First-principles data

PdBi in P6₃/mmc by PET-OMat-S (machine-learned potential) (remark: without LO-TO splitting) => highest-frequency Γ mode without LO–TO splitting 155 cm-1
SnSiO₄ in I4̄, +0.5% biaxial strain in the (110) plane by DFT (PBEsol) (remark: without LO-TO splitting) => highest-frequency Γ mode without LO–TO splitting 939 cm-1
W₂MoSe₉ in Cmmm by PET-OMAD-S (machine-learned potential) (remark: without LO-TO splitting) => highest-frequency Γ mode without LO–TO splitting 263 cm-1
hcp cadmium, at 4 GPa by DFT (PBEsol) (remark: without LO-TO splitting) => highest-frequency Γ mode without LO–TO splitting 128 cm-1
Hg4SSeTe2 in P2/m by MACE-MPA-0 (machine-learned potential) (remark: without LO-TO splitting) => highest-frequency Γ mode without LO–TO splitting 134 cm-1
AlCu in P6̄m2, +2% uniaxial strain along [1-100] by DFT (PBE) (remark: without LO-TO splitting) => highest-frequency Γ mode without LO–TO splitting 299 cm-1
zirconium dioxide in P4₂/nmc, -2.4% biaxial strain in the (110) plane by DFT (PBE) (remark: without LO-TO splitting) => highest-frequency Γ mode without LO–TO splitting 653 cm-1 [measured: unstrained ZrO2 (tetragonal, P42/nmc): highest zone-centre phonon 648 cm⁻¹ (powder, Raman spectroscopy)]
Rb₂PtC₂ in P3̄m1 by DFT (PBE) (remark: without LO-TO splitting) => highest-frequency Γ mode without LO–TO splitting 1776 cm-1 [measured: highest zone-centre phonon 1833 cm⁻¹ (powder, Raman)]
NiAs-type scandium monotelluride in P6₃/mmc by DFT (PBEsol) (remark: without LO-TO splitting) => highest-frequency Γ mode without LO–TO splitting 229 cm-1
KLiNb₂O₆ in R3 by DFT (PBE) (remark: doubtful; without LO-TO splitting) => highest-frequency Γ mode without LO–TO splitting 889 cm-1
cubic perovskite SrNbO₃, -1.5% uniaxial strain along [110] by DFT-LDA (remark: without LO-TO splitting) => highest-frequency Γ mode without LO–TO splitting 680 cm-1
Ba₃Zr₂TiO₉ in P4/mmm by rigid-ion Morse (force field) (remark: without LO-TO splitting) => highest-frequency Γ mode without LO–TO splitting 851 cm-1
TiCoCu₂ in P4mm by MACE-MPA-0 (machine-learned potential) (remark: without LO-TO splitting) => highest-frequency Γ mode without LO–TO splitting 244 cm-1
ZnSiO3 in Imm2, started as Cm by DFT (PBEsol) (remark: without LO-TO splitting) => highest-frequency Γ mode without LO–TO splitting 877 cm-1
MoSe2, sheet by PET-OMat-S (machine-learned potential) (remark: without LO-TO splitting) => highest-frequency Γ mode without LO–TO splitting 346 cm-1
B2 AgLa, +1% biaxial strain in the (001) plane by PET-MAD-S 1.6 (machine-learned potential) (remark: without LO-TO splitting) => highest-frequency Γ mode without LO–TO splitting 91 cm-1